First-principles data

DFT-PBEsol predicts that Sr6ZrO8 (space group Fm-3m) has a lowest zone-centre optic mode frequency (negative when imaginary) of 68.63 cm^-1, a ⟨ε∞⟩ of 3.698, a lattice thermal conductivity (κxx + κyy + κzz)/3 at 300 K of 4.564 W/m·K, an average lattice thermal conductivity of the isotopically pure crystal at 300 K of 4.575 W/m·K, a direction-averaged n(0) of 1.923 and an extraordinary minus ordinary refractive index of 0.000.

mTASK gives CsCO3 (space group R-3c) a power reflection coefficient at 589 nm of 46.84 %, a refractive index n (λ = 589 nm) of 0.208, an extinction coefficient at 589 nm of 0.323, a refractive index n (λ = 193 nm) of 1.237 and an extinction coefficient at 193 nm of 0.040.

LDA (VWN) gives intermetallic HfPd2Mn (space group I4/mmm, no. 139) a magnetic moment of 0.9 μB/atom.

vdW-DF3-opt1 predicts that the iron gallium germanide FeGaGe (space group P4/nmm, no. 129) has a DOS near EF (about ±0.4 eV) of 0.604 states/eV per atom.

DFT-r2SCAN predicts that the barium magnesium telluride BaMgTe2 (space group R3m, no. 160) has a crystal density of 5.073 g cm⁻³, a mean NN distance of 3.145 Å, a lattice parameter a of 4.496 Å, a unit-cell edge length c of 23.38 Å and an average nearest-neighbor distance at the 6-coordinate Mg site of 3.049 Å.

MACE-MPA-0 (machine-learned potential) predicts that the hafnium cobalt germanide HfCoGe (space group P4/nmm, no. 129) has a lowest zone-centre optic mode frequency (negative when imaginary) of 78.89 cm^-1.

r²SCAN+D4 gives Sr3CuAg2As3 (space group R32) (at 6 GPa) a calculated band-gap energy of 0.0 eV.

PET-MAD-S 1.6 (machine-learned potential) gives Lu3InC6N12 (space group R3, no. 146) a modulus of rigidity (Hill average) of 25.99 GPa, a VRH Young's modulus of 69.86 GPa, an ω_max(Γ) of the simulation cell of 2152 cm^-1, an alloy formation enthalpy from the R-3c parent compounds Lu2C3N6 and In2C3N6 of 2.684 meV per atom, a Poisson's ratio νH in the Hill approximation of 0.344 and a longitudinal wave speed cL in a polycrystal of 4.962 km/s.

HISS+SOC gives intermetallic Ti2IrAg (space group P4/mmm, no. 123) a DOS near EF (about ±0.2 eV) of 0.359 states/eV per atom and an average electron speed at the Fermi level of 2.883 10⁵ m/s.

DFT (LDA) gives Sb2Te2O7 (space group C2/m, no. 12) a calculated band-gap energy of 2.2 eV.

DFT-HSE06 predicts that manganese telluride (space group P6_3mc, no. 186) (fixed CdTe cell) has a calculated band-gap energy of 1.7 eV. Experiment gives MnTe (P63mc) a band gap of 2.4 eV (film, UV-Vis absorption).

HSE06+D3(BJ) gives 1T-niobium diselenide (under 8 GPa pressure) a lowest zone-centre optic mode frequency (negative when imaginary) of 174.3 cm^-1.

r²SCAN+D3(BJ)-ATM gives InGa4P3Sb2 (space group R3m, no. 160) (ε_biax = +3% in the (0001) plane) a V/N of 26 Å^3/atom.

vdW-DF-cx predicts that the vanadium sulfide V3S2 (space group I4/mmm, no. 139) has a V/N of 14 Å^3/atom.

DFT-PBEsol predicts that Cd5SnS4Se2 (space group P-3m1, no. 164) has an elastic constant C44 of 36.39 GPa, a Poisson's ratio νH in the Hill approximation of 0.310, a longitudinal wave speed cL in a polycrystal of 4.333 km/s, a polycrystalline transverse sound velocity of 2.272 km/s and a Debye temperature ΘD from the average sound velocity of 273.5 K.

r²SCAN+rVV10 predicts that spinel nickel germanate has a V/N of 10 Å^3/atom.